Computed values

[HSE06] Hf2VC3 (space group P-3m1), B_C (next to 3 Hf and 3 V), 1 of 12 replaced: near-Fermi-level density of states (DOS, window half-width ≈ 0.4 eV) = 0.238 states/eV per atom
[PBEsol] Ba2Pt3PdGa4 (space group C222), Pb_Ga (site 2 of 3), 1 of 12 replaced: near-Fermi-level density of states (DOS, window half-width ≈ 0.4 eV) = 0.517 states/eV per atom
[PET-OMat-S (machine-learned potential)] Cu3Au-type MnNi3, As_Ni, 1 of 24 replaced: substitutional energy = -0.41 eV
[HSE06] In6P2AsSb3 (space group Pmm2), neutral In vacancy (site 2 of 6), 24-atom cell: calculated max. energy gap near EF = 0.337 eV, calculated E_gap (HOMO-LUMO) = 0.000 eV
[r2SCAN] CuHg2BS4 (space group I-4): cell parameter a = 5.495 angstrom, lattice constant c = 10.19 angstrom, mass density = 6.519 g/cm³, nearest-neighbor distance averaged over all atoms = 2.146 angstrom, minimum distance between any two atoms = 1.943 angstrom
[HISS] HfTiNi2 (space group P21/m), (0 1 0) facet, d_slab = 9.9 Å: calculated Eg = 0.00 eV
[PBEsol] CdZn2Se3 (space group P3m1), Cu_Zn (site 1 of 2), 1 of 8 replaced: substitutional energy = 1.50 eV
[r2SCAN] Na2SrSnCl6 (space group R3), neutral Sr-on-Na antisite (site 1 of 2), 30-atom cell, from the pure elements: defect formation energy = -0.85 eV
[MACE-MPA-0 (machine-learned potential)] Hf7TiC8 (space group P4/mmm), V_Hf^0 (site 4 of 4), 32-atom simulation cell, with respect to the elemental phases: defect formation energy = 8.23 eV
[PBEsol] Sr2IrAuIn4 (space group Amm2): average volume per atom = 24.2 Å³ per atom
[PBEsol] HfPd6Ag (space group P4/mmm), Au_Pd (next to 4 Ag and 8 Pd), 1 of 24 replaced: near-Fermi-level density of states (DOS, window half-width ≈ 0.4 eV) = 0.760 states/eV per atom
[r2SCAN+D3(BJ)] AgAuCl4 (space group C2/c): average volume per atom = 24.3 Å³ per atom; vs measured: volume 24.88 Å³/atom (diffraction)
[HSE06] V2Ti2O7 (space group C2/m), (010) surface, 8.6 Å film (remark: doubtful): calculated Eg = 1.32 eV
[PBEsol] Cu17In2 (space group R-3m), Li_Cu (14-fold site), 1 of 34 replaced: substitutional energy = -0.48 eV
[HSE12] ScNbGe (space group I4/mmm), (0 0 1) facet, d_slab = 14.8 Å (remark: doubtful: it includes the strain energy of another functional's geometry): surface energy = 1.01 J/m2
[r2SCAN] Sc3AlN4 (space group P2/m), Sc_Al^0, 32 atoms/cell: calculated max. energy gap near EF = 0.553 eV, calculated E_gap (HOMO-LUMO) = 0.553 eV
[r2SCAN] CaPb2O2Cl2, V_Cl^0 in a sheet, 35 atoms/cell (remark: doubtful): conduction band minimum below the vacuum level = 3.08 eV
[SCAN+rVV10] Zr2MoB6 (space group P6/mmm), V_B^0, 27-atom simulation cell, with respect to the elemental phases (remark: doubtful: it includes the strain energy of another functional's geometry): defect formation energy = 1.83 eV
[PBEsol] WIrRhAl (space group I4/mmm): average volume per atom = 13.9 Å³ per atom
[MACE-MPA-0 (machine-learned potential)] Mg3NiIn3Ge2 (space group P-62m) (remark: without LO-TO splitting): highest phonon wavenumber at q = 0 (without LO–TO splitting) = 194 cm-1
[PET-OMat-S (machine-learned potential)] GeSi3C (space group R-3m): E_f = 0.37 eV atom⁻¹
[r2SCAN] MnGa (space group R-3m), substitutional vanadium on the manganese site (site 1 of 3), 1 of 13 replaced (remark: doubtful): cell parameter a = 12.83 angstrom, lattice constant c = 7.905 angstrom, average nearest-neighbor distance at the 12-coordinate dopant site = 2.602 angstrom, relative change in volume per atom = 1.521 %
[PBEsol] Nb4GeSe8 (space group F-43m) (remark: without LO-TO splitting): highest phonon wavenumber at q = 0 (without LO–TO splitting) = 295 cm-1
[rSCAN] Zr3Ti3GaBi2 (space group P-62m): average volume per atom = 20.7 Å³ per atom